First-principles data

Q: What does Stillinger-Weber (force field) give for HgZn2S3 in #160?
A: The lowest zone-center optical phonon frequency (negative if imaginary) is 56.34 cm⁻¹.

Q: What does BEEF-vdW give for the (110) surface of TiV2 in #139 (10.7 Å film)?
A: The work function Φ is 4.71 eV.

Q: What does HSE12s give for Rh8Pt in I4/mmm?
A: The electronic density of states near the Fermi level (within about 0.2 eV) is 0.923 states/eV per atom.

Task: estimate the mBEEF result for the (100) surface of RuWO5 in Pmma (7.7 Å film).
Answer: theoretical electronic band gap 0.00 eV

Q: What does PET-OMAD-S (machine-learned potential) give for SrRuSi3 in I4mm?
A: The lowest zone-center optical phonon frequency (negative if imaginary) is 136.2 cm⁻¹.

Task: estimate the r2SCAN result for Zn substituting for Ag in Mo5Ag2 in #139 (10% Zn) (remark: doubtful: the cells may differ in a second way, such as a distortion that only some of them made, so their differences needn't come from the stated change).
Answer: electronic density of states near the Fermi level (within about 0.4 eV) 0.714 states/eV per atom

Task: estimate the HSE06 result for Mn3ZnC2 in #194.
Answer: electronic density of states near the Fermi level (within about 0.4 eV) 0.281 states/eV per atom, spin polarization ratio near the Fermi energy 0.72 % and maximum site-projected spin moment 3.053 μB

Task: estimate the PBEsol result for a neutral Mg vacancy in Mg3Y3IrAgCu in #143 (27-atom cell).
Answer: electronic density of states near the Fermi level (within about 0.4 eV) 0.745 states/eV per atom

Task: estimate the r2SCAN result for a neutral Pd vacancy (4-fold site) in Ca2Pd3AuGa4 in #115 (30-atom cell).
Answer: electronic density of states near the Fermi level (within about 0.4 eV) 0.465 states/eV per atom

Q: What does PBEsol give for the (100) surface of CoPdSi in P4/nmm (3.5 Å film)?
A: The magnetic moment per atom is 0.34 Bohr magnetons per atom.

Task: estimate the rVV10 result for a neutral Ge vacancy (site 1 of 2) in germanium(II) iodide in #166 (36-atom cell).
Answer: theoretical widest DOS gap near the Fermi level EF 1.825 eV and theoretical energy gap between occupied and unoccupied states 0.000 eV
Experimentally, undoped GeI2 (P-3m1) has a band gap of 2.59 eV (optical measurement).

Task: estimate the PBEsol result for the (110) surface of HfZr3Pd2 in P4mm (7.0 Å film).
Answer: theoretical electronic band gap 0.00 eV